How well do first-principles methods describe YZn12 (I4/mmm)?

### Volume
| source | value | notes |
|---|---|---|
| experiment | 15.73 Å³/atom | diffraction |
| r2SCAN+rVV10 | 14.87 Å³/atom | calculated |
| PBE | 15.73 Å³/atom | calculated |
| r²SCAN | 15.08 Å³/atom | calculated |